formula	symmetry	case	experiment	theory	volume [Å³ per atom]
calcite-type GaBO₃	No. 167	-0.5% axial strain in the [1-100] direction	unstrained GaBO3 (R-3c): volume 8.53 Å³/atom (100 K, diffraction)	DFT (PBEsol)	9